DFT-HSE06 predicts that Cd7Se3Te4 (R3m) has a computed minimum direct band gap of 1.032 eV.

WC gives RhRb3H6 (Fm-3m) (at 3 GPa) a computed minimum direct band gap of 3.176 eV.

revPBE0 gives alpha-divanadium pentoxide a computed minimum direct band gap of 4.351 eV. Experiment gives it a smallest direct gap of 2.3 eV (powder, diffuse reflectance).

DFT-PBEsol predicts that magnesium antimonate (C2/m) has a computed minimum direct band gap of 1.283 eV. As measured, MgSb2O6 (P42/mnm) has an optical gap of 4.3 eV (powder, optical).

DFT-r2SCAN gives 2H-CuAlO2 (P63/mmc) (+0.5% biaxial strain in the (10-10) plane) a computed minimum direct band gap of 2.846 eV.

r2SCAN+D3(BJ) predicts that C6H3I2NTe3 (P-1) (remark: doubtful: the gap is so narrow that the bands may be crossed or inverted) has a computed minimum direct band gap of 0.158 eV.

r2SCAN0 predicts that Sb3P5O14 (P-1) has a computed minimum direct band gap of 4.896 eV.

HSE06+D3(BJ) gives C3H5NTe2 (P-1) (on the lattice of C3H5NSe2) a computed minimum direct band gap of 2.278 eV.

r2SCAN+rVV10 gives ordered Si0.25Ge0.75 (Imm2) a computed minimum direct band gap of 0.359 eV.

DFT-r2SCAN gives VRb2FrTe4 (I-42m) a computed minimum direct band gap of 0.934 eV.

DFT (LDA) predicts that CdI2-type nickel(IV) oxide has a computed minimum direct band gap of 1.135 eV.

DFT-r2SCAN predicts that NaLa2TlSe4 (P2/m) has a computed minimum direct band gap of 2.127 eV.